## Sb2Zn(001) slab in Pa-3, 9.8 Å film
r²SCAN+D4 results
surface energy: 0.36 J/m2

## orthorhombic NiGe in Pnma, (100) surface, 8.1 Å film
revPBE results
work function: 4.49 eV

## silver antimony telluride (AgSbTe2) in R-3m
r2SCAN meta-GGA results
calculated band gap: 0.00 eV
observed: AgSbTe2 (alloy, Fm-3m): band gap = 0.38 eV (infrared diffuse reflectance edge)

## ordered Hf0.5Zr0.5Si(100) slab in P2_1/m, 15.9 Å film
r2SCAN meta-GGA results
remark: doubtful: it includes the strain energy of another functional's geometry
surface energy: 1.90 J/m2

## TiO2 in P6222
r2SCAN meta-GGA results
lattice constant a: 5.720 Å
lattice constant c: 6.286 Å
density: 2.234 g/cm³
mean distance to the nearest neighbour: 1.812 Å
mean distance from Ti to its 4 nearest neighbours: 1.812 Å
observed: TiO2 (tetragonal 4/mmm): density = 4250 kg/m³, or 4.25 g/cm³ (single crystal)

## BaO6SbSrV in Pm
PET-OMat-S (machine-learned potential) results
remark: doubtful: it relaxed to a cell whose proportions differ from the given one's by over 8%
shear modulus (Hill average): 28.80 GPa
Young's modulus (Hill average): 76.10 GPa
highest zone-centre vibration of the computed cell: 771.8 cm⁻¹
energy of mixing from Ba2SbVO6 and Sr2SbVO6 in the Pm structure: 9.004 meV/atom
Poisson's ratio (Hill average): 0.321
longitudinal speed of sound in a polycrystal: 4.794 km/s

## SnGe2O6 in C2/c, (001) surface, 5.3 Å film
HSE06 hybrid DFT results
electron affinity: 5.19 eV

## GeLaSn in I-4m2
PET-OMat-S (machine-learned potential) results
volume: 27.8 Å³/atom

## B4LuRu(010) slab in Pbam, 11.4 Å film
r2SCAN meta-GGA results
density of states within about 0.2 eV of the Fermi level: 0.230 states/eV per atom

## MgO6Zn5 in P3m1, N on the O site (NO) (site 2 of 6), 1 in 18
DFT-LDA results
remark: doubtful: it includes the strain energy of another functional's geometry
substitution energy: 4.37 eV

## halite (sodium chloride), (001) surface, 8.4 Å film
r2SCAN meta-GGA results
electron affinity: 1.09 eV
observed: NaCl (Fm-3m): electron affinity = 0.5 eV (single crystal, from Ag vacuum threshold minus Ag contact barrier, internal photoemission threshold)

## TiP-type zirconium monoarsenide, P on the As site (PAs) (site 1 of 2), 1 in 16
r2SCAN meta-GGA results
substitution energy: -0.69 eV